Cd6S3Se2Te [Cm], -1.5% uniaxial strain along [001], other dimensions held
functional: PBEsol
remark: doubtful: the differences between the cells may be largely numerical noise or rounding
directional harmonic mean hole mass ⟨1/mh*⟩⁻¹: 0.231 m₀

Sn3Ge2Si [Cm], -3.6% uniaxial strain along [100]
functional: MS2
DOS near EF (about ±0.2 eV): 0.050 states/eV per atom

cubic SrSnO3 [Pm-3m]
functional: SCAN
atomic volume: 13 Å³/atom
measured: SrSnO3 (Pnma): volume = 13.07 Å³/atom (diffraction)

IrAgCu [P3m1], on the lattice of CoAgCu
functional: PBEsol
calculated energy band gap: 0.0 eV

Sn6SiC5 [Cm], at 4 GPa
functional: r2SCAN
atomic volume: 17 Å³/atom

HfTaNbN3 [P3m1]
functional: PBEsol
length of lattice vector a: 3.124 Å
c-axis lattice parameter: 7.641 Å
density ρ: 12.72 g/cm3
mean nearest-neighbour (NN) spacing: 2.196 Å

Bi2FeAlO6 [P4/mmm], at 8 GPa
functional: PBE
atomic volume: 11 Å³/atom

Ca2VN3 [C2/c], +2.25% biaxial strain in the (001) plane, other dimensions held
functional: PBEsol
mean nearest-neighbour (NN) spacing: 2.004 Å
minimum distance from V to its nearest neighbors: 1.746 Å
maximum distance from V to its first-shell neighbors: 1.863 Å

W4Se5Te3 [P3m1], -3.6% biaxial strain in the (0001) plane
functional: LDA
directional harmonic mean hole mass ⟨1/mh*⟩⁻¹: 0.964 m₀

ScAg4 [I4/m], at 6 GPa
functional: PBEsol
volume change: -4.623 %

Fe3Co5 [Pm]
functional: EAM (force field)
remark: doubtful
bulk modulus K: 191 GPa

InS [Pm-3m]
functional: revPBE
calculated energy band gap: 0.0 eV
measured: InS (β, orthorhombic, Pnnm): band gap = 2.07 eV (indirect)

Zr3C [P6_322]
functional: SevenNet-l3i5 (machine-learned potential)
remark: without LO-TO splitting
top zone-centre optical mode: 436 cm-1

CdF2, atomically thin sheet
functional: PBEsol
conduction band minimum below the vacuum level: 4.9 eV

Li4GeO4 [P-1]
functional: MACE-MPA-0 (machine-learned potential)
remark: without LO-TO splitting
top zone-centre optical mode: 728 cm-1
measured: Li4GeO4 (Cmcm): highest zone-centre phonon = 763 cm⁻¹ (powder, Raman at room temperature)

ZnFeO2 [P4/mmm]
functional: MACE-MPA-0 (machine-learned potential)
remark: without LO-TO splitting
top zone-centre optical mode: 592 cm-1

PbGeAs2, atomically thin sheet, on the lattice of PbSiAs2
functional: rSCAN
remark: doubtful
conduction band minimum below the vacuum level: 3.9 eV

Ga4P3Sb [Amm2], on the lattice of Ga4P3As
functional: PBE
calculated energy band gap: 0.4 eV

IrRh2Al3 [Cmmm]
functional: PBE
atomic volume: 14 Å³/atom

brookite TiO2 [Pbca]
functional: PBE
atomic volume: 11 Å³/atom
measured: volume = 10.72 Å³/atom (diffraction)

wurtzite SiGe [P6_3mc]
functional: PBE
atomic volume: 22 Å³/atom

Ga4Sb3As [Amm2], at 1.5 GPa
functional: r2SCAN
length of lattice vector a: 4.227 Å
cell length b: 8.449 Å
c-axis lattice parameter: 11.93 Å
density ρ: 5.604 g/cm3
mean nearest-neighbour (NN) spacing: 2.541 Å
average distance from the Sb site to its 4 nearest neighbors: 2.615 Å

anatase-type SnO2 [I4_1/amd]
functional: LDA
atomic volume: 14 Å³/atom
measured: SnO2 (P42/mnm): volume = 11.92 Å³/atom (diffraction)

Sc2InGaO6 [Cm], +2.4% biaxial strain in the (001) plane, other dimensions held
functional: PBEsol
me*: 0.42 m₀